Compound & Symmetry & Case & Functional & Remark & Result & experimental value \\
\hline
PbF$_{2}$ & Fm-3m & (111)-plane biaxial strain: +3% & BLYP & without LO-TO splitting & highest zone-center phonon 240 cm⁻¹ & unstrained PbF2 (Fm-3m): highest zone-centre phonon = 257 cm⁻¹ (300 K, Raman scattering) \\
In3PAs2 & Cmc21 & - & mBJ & - & electron effective mass 0.07 electron masses & - \\
CuIn$_{5}$S$_{4}$Se$_{4}$ & Cmm2 & -1.5% [010] uniaxial strain & DFT (r2SCAN) & - & energy relative to the unstrained cell 1.016 meV/atom; uniaxial stress, positive in tension -0.777 GPa & - \\
Pt$_{2}$Pb$_{7}$Sn & Cm & under biaxial strain of +1% in the (001) plane, other dimensions fixed & DFT (PBEsol) & doubtful: the k-mesh, or the interpolation on it, may be too coarse & density of states within about 0.2 eV of the Fermi level 0.541 states/eV per atom & - \\
ordered W$_{0.5}$Mo$_{0.5}$S$_{1.5}$Se$_{0.5}$ & - & 2D sheet, uniaxially strained in-plane by +1.6%, normal to a shortest lattice vector, remaining dimensions unchanged & GFN1-xTB (tight binding) & - & electron effective mass 0.50 electron masses & - \\
Sr$_{2}$MnMoO$_{6}$ & Fm-3m & under an applied pressure of 4.5 GPa & PET-OMat-S (machine-learned potential) & - & volume 13 Å³ per atom & Sr2MnMoO6 (P21/c) at ambient pressure: volume = 12.81 Å³/atom (diffraction) \\
ordered Al$_{0.2}$Ga$_{0.8}$As & I-4 & - & GW (G0W0 from PBE) & - & calculated band gap 1.6 eV & Al0.2Ga0.8As (alloy, F-43m): band gap = 1.76 eV (film, low temperature, -400 mV bias, photocurrent onset) \\
ordered LiGa$_{0.5}$Al$_{0.5}$O$_{2}$ & C2/m & (001)-plane biaxial strain: +2% & DFT (r2SCAN) & - & volume 9 Å³ per atom & - \\
CoNiCuAl & F-43m & - & MACE-MPA-0 (machine-learned potential) & not the ground state & volume 12 Å³ per atom & - \\
Zn$_{2}$MgWO$_{6}$ & I4/m & - & DFT (PBE) & doubtful & hole mass (harmonic mean over directions) 5.234 m_e & - \\
FeCo$_{6}$Pt$_{7}$ & P4/mmm & - & WC & - & magnetic moment 1.2 μB per atom & - \\
CrNbS$_{4}$ & Cmmm & -2% [001] uniaxial strain & DFT (PBEsol) & - & magnetic moment 0.4 μB per atom & - \\
ordered In$_{0.8}$Al$_{0.2}$P$_{0.4}$As$_{0.6}$ & R3m & - & r²SCAN+D3(BJ) & - & calculated smallest direct gap 0.760 eV & - \\
Mg4CaO5 & Immm & - & SevenNet-l3i5+D3(BJ) (machine-learned potential) & without LO-TO splitting & highest zone-center phonon 619 cm⁻¹ & - \\
HfNiSi$_{2}$ & Pmm2 & - & DFT (PBE) & - & density of states within about 0.4 eV of the Fermi level 0.406 states/eV per atom & - \\
ZrTi$_{5}$N$_{6}$ & C2/m & (001)-plane biaxial strain: +1% & LAK & - & density of states within about 0.4 eV of the Fermi level 0.418 states/eV per atom & - \\